First-principles data

r2SCAN+rVV10 predicts that CdC6I2 (space group R-3m) has a volume of 18.5 Å³ per atom.
r2SCAN gives Hg2Rb (space group Imma) a volume of 34.8 Å³ per atom.
r2SCAN+U gives potassium pentafluoromanganate(III) (space group P4/mmm) a volume of 17.1 Å³ per atom.
r2SCAN+U gives ZnCeF6 (space group Fm-3m) a volume of 18.2 Å³ per atom.
HSE06 predicts that MgBe4CdAs4 (space group R3m) has a volume of 16.5 Å³ per atom.
r2SCAN gives Hg2GdF8 (space group I-42m) a volume of 15.0 Å³ per atom.
r2SCAN+U gives V2Mg3O5 (space group C2/m) a volume of 9.6 Å³ per atom.
r2SCAN gives IrMnF6 (space group R-3) a volume of 12.5 Å³ per atom.
PBE gives Be4BO4N (space group Cmc2_1) a volume of 6.8 Å³ per atom.
r2SCAN predicts that KSiSb (space group P6_3mc) has a volume of 31.2 Å³ per atom.
r2SCAN+U gives FeMo2O7 (space group C2/c) a volume of 19.1 Å³ per atom.
r2SCAN predicts that Sc2IrAl3 (space group P63/mmc) has a volume of 17.0 Å³ per atom.
HSEsol predicts that NaNbSe2 (space group P63/mmc) has a volume of 19.7 Å³ per atom. In the lab, it shows a volume of 20.10 Å³/atom (diffraction).
HSEsol predicts that YLiP2Se6 (space group P-31c) has a volume of 25.6 Å³ per atom.
r2SCAN+U gives MnCoK2F6 (space group Fm-3m) a volume of 14.0 Å³ per atom.
r2SCAN predicts that ScAsO3 (space group R3m) has a volume of 14.5 Å³ per atom.
r2SCAN gives TmLiF4 (space group P2_1/m) a volume of 10.7 Å³ per atom.
PBE predicts that Li8CuO10 (space group P4/mmm) has a volume of 11.3 Å³ per atom.
r2SCAN gives LiVTc2O6 (space group R3) a volume of 10.3 Å³ per atom.
r2SCAN predicts that Fe3Mo2Nb2 (space group P6/mmm) has a volume of 14.4 Å³ per atom.
PBE predicts that MnCr3Si2B4 (space group Pmm2) has a volume of 8.9 Å³ per atom.
r2SCAN+U gives lithium cobalt phosphate (space group P2_1) a volume of 12.1 Å³ per atom. Experiment gives LiCoPO4 (Pnma) a volume of 10.17 Å³/atom (298 K, diffraction).
r2SCAN predicts that Sc2GdGe2 (space group I4/mmm) has a volume of 22.2 Å³ per atom.
PBE gives KH4F5 (space group I-42m) a volume of 14.4 Å³ per atom.
r2SCAN+rVV10 gives Cs3InAs2 (space group Ibam) a volume of 39.4 Å³ per atom.
r2SCAN+rVV10 gives Cu3BrCl2 (space group I-4m2) a volume of 19.9 Å³ per atom.
PBE gives KNi2S2 (space group I4/mmm) a volume of 18.5 Å³ per atom. In experiments on KNi2S2 (I4/mmm), the volume is 18.44 Å³/atom (diffraction).
r2SCAN gives pyrite-type NiSe2 (space group Pa-3) a volume of 18.3 Å³ per atom. Experimentally, NiSe2 (Pa-3) has a volume of 17.67 Å³/atom (diffraction).
r2SCAN+U gives TiCo2NiO5 (space group P1) a volume of 10.3 Å³ per atom.
r2SCAN predicts that Er4Ba3O9 (space group R3) has a volume of 16.5 Å³ per atom. In the lab, it shows a volume of 16.76 Å³/atom (diffraction).
PBE gives cubic thallium hafnium chloride a volume of 30.2 Å³ per atom.
r2SCAN+rVV10 gives NbTe2Br2 (space group C2/m) a volume of 29.3 Å³ per atom.